Simulation summary

* ZrTiNbN3 (space group Imm2), (010) surface, 4.4 Å film: PBE E_vac − EF 2.76 eV
* ordered Ga0.5Al0.5N (space group No. 156), (11-20) face, 9.5 Å thick layer: HSE06@PBE calculated lowest direct bandgap 3.483 eV
* MoSeTe (space group No. 164), 2D sheet, 1L: PBE+D3(BJ) formation energy per atom -0.33 eV per atom
* NiCuSb2 (space group No. 164), neutral missing antimony atom, 36 atoms/cell: r2SCAN D(E) averaged from about 0.4 eV below to about 0.4 eV above EF 0.389 states/eV per atom
* LiCdO2 (space group No. 166), (11-20) face, 6.4 Å thick layer: PBEsol calculated band gap 0.00 eV
* Pb2Bi2Te5 (space group P-3m1), neutral Pb interstitial, 36-atom cell: rev-vdW-DF2 calculated E_LUMO − E_HOMO 0.000 eV
* PtS2 (space group No. 164), 2D sheet, 3-layer-thick film: PBE+D3(BJ) (remark: without LO-TO splitting) highest optical phonon frequency at Γ 341 1/cm
* GaAl2Sb3 (space group P3m1), (11-20) surface, 8.7 Å film: WC calculated lowest direct bandgap 1.152 eV
* FeNiB2 (space group Pmn21), (100) surface, 9.2 Å film: LDA (remark: doubtful: it includes the strain energy of another functional's geometry) specific surface energy 3.59 J/m^2
* InGaAlSb3 (space group P1), neutral Ga-on-In antisite (site 1 of 2), 24-atom cell, from the pure elements: PBEsol (remark: doubtful) energy of formation -0.06 eV
* Ga4Al2PN5 (space group No. 5): r2SCAN mass density 4.847 g/cm³, mean NN distance 1.969 angstrom, lattice parameter along the a axis 4.652 angstrom, lattice parameter b 13.76 angstrom, c 4.643 angstrom, lattice angle β of the conventional cell 90.42 deg
* Hg2MnReO6 (space group Fm-3m): SevenNet-0 (machine-learned potential) (remark: not the ground state) K0 109 GPa
* ordered NbAs0.5P0.5 (space group No. 8), (010) face, 5.1 Å thick layer: LDA E_vac − EF 4.39 eV
* cuprite Cu2O, (111) face, 12.5 Å thick layer: vdW-DF-cx (remark: doubtful: it includes the strain energy of another functional's geometry) specific surface energy 1.08 J/m^2
* CoCu (space group No. 187), (11-20) face, 5.0 Å thick layer: PBEsol total magnetic moment per atom 0.88 μB per atom
* TiSnS4, sheet: PBE formation energy per atom -0.76 eV per atom
* CdI2-type MgBr2 (space group P-3m1), Te substituting for Br, under -0.5% of biaxial strain in the (0001) plane, 1 in 18: HSE06+D3(BJ) calculated largest gap near EF 3.145 eV, calculated E_LUMO − E_HOMO 0.907 eV, M_tot per cell 1 μ_B, maximum atom-resolved spin moment 0.440 μ_B [expt.: undoped MgBr2 (P-3m1): band gap = 8.2 eV]
* monoclinic InSe (space group C2/m), sheet, 2 layers: HSE06@PBE calculated band gap 2.10 eV [expt.: InSe (rhombohedral gamma, R3m): band gap = 1.34 eV (few layers, 12 nm, photoluminescence)]
* ScAlCl6 (space group No. 148), titanium on the aluminum site, sublattice concentration 1/4: PBE substitutional energy -0.45 eV
* Ta2VC3 (space group No. 71), (001) face, 9.1 Å thick layer: PBE E_vac − EF 3.88 eV
* rock salt InN (space group No. 225): r2SCAN calculated lowest direct bandgap 1.267 eV [expt.: InN (P63mc): band gap = 0.69 eV]
* Al2Ga4Se3S3, 2D sheet: PBE (remark: doubtful) E_vac − E_CBM 3.75 eV
* Au (space group No. 225): PBE D(E) averaged from about 0.4 eV below to about 0.4 eV above EF 0.314 states/eV per atom, direction-averaged Drude plasma frequency 8.712 eV, mean ρ0 × λ over crystal directions 8.723 10⁻¹⁶ Ω m² [expt.: plasma energy = 9 eV (approximate, Drude plasma energy)]
* ordered Ge0.5Si0.5C (space group No. 160): PBE calculated lowest direct bandgap 1.993 eV
* BaSrNb2O6 (space group P4/mmm), neutral O vacancy (4-fold site), 30-atom cell: PBE D(E) averaged from about 0.4 eV below to about 0.4 eV above EF 0.327 states/eV per atom
* Cu2SnBi (space group P-6m2), (11-20) surface, 8.5 Å film: PBE (remark: doubtful: it includes the strain energy of another functional's geometry) specific surface energy 0.59 J/m^2
* WSiC2 (space group No. 186), bismuth on the silicon site, x_Bi = 25%: r2SCAN D(E) averaged from about 0.4 eV below to about 0.4 eV above EF 0.299 states/eV per atom
* ordered Mg0.5Zn0.5O (space group No. 12), aluminum on the zinc site (site 1 of 2), sublattice concentration 1/9: PBE+D3(BJ) calculated largest gap near EF 2.207 eV, calculated E_LUMO − E_HOMO 0.000 eV [expt.: Mg0.5Zn0.5O (alloy): band gap = 4.5 eV (film)]
* CuBi (space group No. 194), silicon on the bismuth site, sublattice concentration 1/16: PBEsol (remark: doubtful: the average over energy may be far from the value at the Fermi level itself, and can even change the other way) D(E) averaged from about 0.4 eV below to about 0.4 eV above EF 0.397 states/eV per atom
* bcc W: RPBE V/N 16.3 Å^3/atom [expt.: volume = 15.85 Å³/atom (298 K, diffraction)]
* Co2Pd (space group No. 139): PBEsol D(E) averaged from about 0.2 eV below to about 0.2 eV above EF 0.858 states/eV per atom, average vF 3.773 10⁵ m/s, spin polarization near the Fermi level -61.32 %, maximum atom-resolved spin moment 1.724 μ_B
* Mg2Cd2SeS3 (space group Cm): PET-OMAD-S (machine-learned potential) K0 55 GPa